Computed values

According to DFT (PBE), Zn6GaAl3O12 (Cm) (+2% uniaxial strain along [001]) has a length of lattice vector a of 27.95 Å, a cell length b of 3.128 Å, a c lattice constant of 5.590 Å, a density of 5.003 g/cm^3, an average nearest-neighbor distance ⟨dNN⟩ of 1.950 Å and a smallest first-neighbour distance of aluminum of 1.793 Å.

At the SCAN level, MnPtSb (P4/nmm, #129) shows a magnetic moment of 1.36 Bohr magnetons per atom. In experiments on MnPtSb (half-Heusler, MgAgAs-type C1b, F-43m), the saturation moment per atom is 1.373 μB (single crystal, 2 K, SQUID-VSM magnetometry).

At the r2SCAN meta-GGA level, ScSb₃Se₄Te₂ (R3m, #160) (remark: doubtful: it includes the strain energy of another functional's geometry) shows a heat of formation of -0.55 eV/atom.

According to PBEsol+D3, BiAsPI (P3m1, #156) has an average DOS within approximately ±0.4 eV of the Fermi level of 0.369 states/eV per atom.

At the PBEsol+SOC level, LiIn (Pm3̄m, #221) shows an average DOS within approximately ±0.2 eV of the Fermi level of 0.290 states/eV per atom, a mean Fermi speed of 12.05 10⁵ m/s and an energy difference ΔE with respect to the Fd3̄m phase of -6.51 meV atom⁻¹.

At the DFT (PBE) level, SrFePt (Imma) (+2.4% uniaxial strain along [100]) shows a magnetic moment of 0.88 Bohr magnetons per atom.

At the DFT (PBE) level, BST 50/50 (BaSrTi₂O₆) (Pmm2, #25) shows a computed min. direct gap of 2.206 eV. Measurements on BaSrTi2O6 (alloy, Pm-3m) find a smallest direct gap of 3.96 eV (film, optical transmittance).

At the PET-OMat-S+D3(BJ) (machine-learned potential) level, α-GaPO4 (P3121) (+3.6% biaxial strain in the (0001) plane) shows a strain energy of 6.990 meV atom⁻¹ and an average of the two in-plane principal stresses (tension taken as positive) of 2.290 GPa.

At the LAK level, NaFeSn₂O₆ (C2/c, #15) (biaxially strained by +1.6% in the (001) plane, cell otherwise fixed) (remark: not the ground state) shows a maximum atom-resolved spin moment of 4.162 μ_B.

At the r2SCAN meta-GGA level, LiNaClBr (R3m, #160) shows an average high-frequency dielectric constant of 2.742.

According to DFT (PBE), Zn₃S₂Te (P3m1, #156) has a heat of formation of -0.63 eV/atom.

At the SevenNet-l3i5 (machine-learned potential) level, TiMoN₂ (P6₃/mmc, #194) (at p = 12 GPa) (remark: without LO-TO splitting) shows a highest optical phonon frequency at Γ of 629 1/cm.

At the WC level, HfMoSe₅ (I4mm, #107) shows an average DOS within approximately ±0.2 eV of the Fermi level of 0.618 states/eV per atom.

At the DFT (PBEsol) level, cadmium(II) telluride (CdTe) (P6₃/mmc, #194) shows a volume per atom of 27.4 Å3/atom. Experiment gives CdTe (F-43m) a volume of 34.01 Å³/atom (diffraction).

At the r2SCAN meta-GGA level, Cd₃SSeTe (P3m1, #156) shows a C33 of 81.37 GPa, a C44 of 12.85 GPa, a ν_VRH of 0.360, a polycrystalline longitudinal sound velocity of 3.606 km/s, a shear sound speed (polycrystalline) of 1.686 km/s and a θD from elastic constants of 182.9 K.

According to DFT (PBEsol), GeSiN₂O (Cm, #8) (-0.5% isotropic strain within the (001) plane) has a strain energy of 0.655 meV atom⁻¹ and an average of the two in-plane principal stresses (tension taken as positive) of -1.377 GPa.

According to MACE-MPA-0 (machine-learned potential), HfSnO₄ (I4̄, #82) has a volume per atom of 28.6 Å3/atom.

At the DFT-LDA level, InGa2AlAs4 (Cm) (+1.5% uniaxial strain along [001], other dimensions held) shows an average nearest-neighbor distance ⟨dNN⟩ of 2.458 Å, a smallest first-neighbour distance of arsenic of 2.426 Å and a longest center-to-vertex distance in the As coordination polyhedron of 2.610 Å.

At the r2SCAN meta-GGA level, BaPbZr₂O₆ (P4/mmm, #123) shows a computed band gap of 3.78 eV.

According to DFT (PBE), ordered Al₀.₇₅Ga₀.₂₅Bi (P4̄3m, #215) (-1% isotropic strain within the (001) plane) has a strain energy of 1.134 meV atom⁻¹ and an average of the two in-plane principal stresses (tension taken as positive) of -0.581 GPa.

According to DFT (PBEsol), Rb₃TaNb₂O₉ (Cm, #8) has a mean Rb-site bond distance (CN = 12) of 2.865 Å.

At the DFT (PBE) level, NaFe₂O₃ (P3̄m1, #164) (under uniaxial strain of +0.75% in the [11̄00] direction) (remark: not the ground state; doubtful) shows an average DOS within approximately ±0.2 eV of the Fermi level of 0.349 states/eV per atom and a spin polarization near the Fermi level of -97.52 %.

According to DFT (PBEsol), Li₂AuSn (F4̄3m, #216) (-1.2% isotropic strain within the (111) plane) has a volume per atom of 16.4 Å3/atom. As measured, unstrained Li2AuSn (F-43m) has a volume of 16.68 Å³/atom (diffraction).

According to PET-OMat-S (machine-learned potential), 6H-carborundum has a modulus of rigidity (Hill average) of 184.6 GPa, a modulus of elasticity (Hill average) of 429.3 GPa, a C11 of 480.5 GPa, a C12 of 105.2 GPa, a C13 of 51.50 GPa and a C33 of 531.5 GPa. In the lab, it shows a shear modulus of 183 GPa (α (mainly 6H), ceramic, pressureless sintered with B, residual graphite, density 3.163 g/cm3, ultrasonic wave speeds), a Young's modulus of 450 GPa (6H, approximate value), a C11 of 500 GPa (6H, 70 to 300 K), a C12 of 92 GPa (6H, 70 to 300 K), a C13 of 52 GPa (6H) and a C33 of 564 GPa (6H, 300 K, ultrasonic resonance).